When orthorhombic C5H5BrClN [Pca21, No. 29] (0.5 GPa) is calculated with rVV10, the volume per atom is 12 Å³ per atom. Experiment gives C5H5BrClN (Pca21) at ambient pressure a volume of 12.89 Å³/atom (297 K, diffraction).
We ran PET-OMat-S (machine-learned potential) on orthorhombic BaPdAgBiSb [Pma2, No. 28] (3 GPa) and found that its volume per atom is 26 Å³ per atom.
We ran PET-OMat-S (machine-learned potential) on nickeline (NiAs) (biaxial ε∥ = -1.5%, (10-10) plane) and found that its volume per atom is 14 Å³ per atom. In experiments on unstrained NiAs (P63/mmc), the volume is 14.07 Å³/atom (diffraction).
We ran PET-OMAD-S (machine-learned potential) on monoclinic MoNbAs3 [C2/m, No. 12] and found that its volume per atom is 18 Å³ per atom.
When SrCo3O4 [P4/mmm] is calculated with DFT-r2SCAN, the volume per atom is 13 Å³ per atom.
We ran DFT (LDA) on tetragonal SrPdSn3 [I4mm, No. 107] and found that its volume per atom is 25 Å³ per atom. When SrPdSn3 (I4mm) is measured, the volume is 25.77 Å³/atom (diffraction).
When trigonal Hf2MoSe3Te3 [P3m1, No. 156] is calculated with r2SCAN+rVV10, the volume per atom is 26 Å³ per atom.
We ran DFT-r2SCAN on Pu2Pt2In [P4/mbm] (remark: not the ground state) and found that its volume per atom is 23 Å³ per atom.
When ScCr4C4 [I4/m] (at 4 GPa) is calculated with DFT-r2SCAN, the volume per atom is 10 Å³ per atom.
When trigonal MnFe3Al2 [P-3m1, No. 164] is calculated with DFT-r2SCAN, the volume per atom is 13 Å³ per atom.
When WMo3Se8 [P-6m2] (-1% biaxial strain in the (0001) plane) is calculated with rev-vdW-DF2, the volume per atom is 20 Å³ per atom.
When cubic Nb6MnMg [Pm-3, No. 200] is calculated with DFT-PBEsol, the volume per atom is 17 Å³ per atom.